Simulation summary

Formula, Symmetry, expt., Method, Result
CTGS (catangasite), -, "density 4.63 g/cm³ (langasite type, single crystal, 298 K)", HSE06, computed direct band gap 5.99 eV; mass density 4.60 g/cm³; signed distance to the hull of all other phases (positive above) -6 meV/atom
wurtzite magnesium sulphide, #186, -, HSE06, computed direct band gap 4.53 eV
ferroelectric KDP (KDP), -, "KH2PO4 (tetragonal paraelectric, I-42d): band gap 7.6 eV", HSE06, computed direct band gap 7.42 eV
ZnBeSe2, I-42d, -, HSE06, computed direct band gap 3.61 eV; computed Eg^SOC 3.47 eV
CaTe, P63/mmc, CaTe (Fm-3m): optical gap 4.1 eV, HSE06, computed direct band gap 3.16 eV; computed Eg^SOC 2.71 eV
Cs2LiSiSe, #111, -, HSE06, computed direct band gap 2.16 eV; computed Eg^SOC 2.08 eV
BaSn(BO3)2, R-3, -, HSE06, computed direct band gap 6.00 eV; computed Eg^SOC 5.72 eV
ilmenite sodium bismuthate(V), -, density 6.5 g/cm³ (given as relative density), HSE06, computed direct band gap 2.87 eV; mass density 6.47 g/cm³
Ge(CN2)2, #118, -, HSE06, computed direct band gap 5.60 eV; computed Eg^SOC 5.27 eV
MgSb2O6, P42/mnm, "optical gap 4.05 eV (the middle of three measurements from 3.86 to 4.3 eV, at an unstated temperature), density 5.99 g/cm³ (byströmite, calculated from X-ray cell)", HSE06, computed direct band gap 3.30 eV; mass density 6.02 g/cm³; signed distance to the hull of all other phases (positive above) -141 meV/atom
Al3AsP2, Cmc21, -, HSE06, computed direct band gap 2.90 eV; computed Eg^SOC 2.52 eV
MgS5Br4, #1, -, HSE06, computed direct band gap 2.90 eV
Li2PbO2, #15, -, HSE06, computed direct band gap 3.21 eV; computed Eg^SOC 3.04 eV
In4GaAs5, I-4m2, "Ga0.2In0.8As (alloy, F-43m): band gap 0.51 eV (film, 300 K, direct, epitaxial single crystal on (100) GaAs, n = 1e17 to 1e18 cm-3, electroreflectance); In0.8Ga0.2As (alloy, zinc blende, F-43m): band gap 0.52 eV (film, 300 K, photoluminescence)", HSE06, computed direct band gap 0.50 eV; computed Eg^SOC 0.38 eV
TlSbO3, #148, -, HSE06, computed direct band gap 3.39 eV; computed Eg^SOC 3.21 eV
Be3Al4As4Te3, P63, -, HSE06, computed direct band gap 2.79 eV; computed Eg^SOC 2.33 eV; mass density 4.27 g/cm³; signed distance to the hull of all other phases (positive above) 22 meV/atom
aktashite (Cu6Hg3As4S12), -, "density 5.5 g/cm³ (aktashite, experimental density)", HSE06, computed direct band gap 1.53 eV; computed Eg^SOC 1.53 eV; mass density 5.32 g/cm³; signed distance to the hull of all other phases (positive above) 16 meV/atom
ordered In0.5Ga0.5N, #33, "In0.5Ga0.5N (alloy, wurtzite, P63mc): band gap 1.75 eV (film, 295 K, optical absorption)", HSE06, computed direct band gap 1.76 eV; computed Eg^SOC 1.75 eV; mass density 6.66 g/cm³; signed distance to the hull of all other phases (positive above) 54 meV/atom
Zn4Sb2Te3, I41/amd, -, HSE06, computed direct band gap 0.29 eV; computed Eg^SOC 0.22 eV
hexagonal GST-225, -, optical gap 0.5 eV (hexagonal), HSE06, computed direct band gap 0.60 eV
PbCu2SiS4, I-42m, "PbCu2SiS4 (α, trigonal): band gap 1.69 eV, density 5.0664 g/cm³ (calculated from X-ray cell)", HSE06, computed direct band gap 2.28 eV; computed Eg^SOC 1.21 eV; mass density 5.06 g/cm³; signed distance to the hull of all other phases (positive above) 30 meV/atom
Sn2GeO6, #60, -, HSE06, computed direct band gap 3.24 eV; computed Eg^SOC 3.24 eV
Ca3AuI5, P-3m1, -, HSE06, computed direct band gap 2.11 eV; computed Eg^SOC 0.94 eV
Tl8Ge5O14, #167, -, HSE06, computed direct band gap 3.17 eV; computed Eg^SOC 3.06 eV; mass density 6.68 g/cm³; signed distance to the hull of all other phases (positive above) -38 meV/atom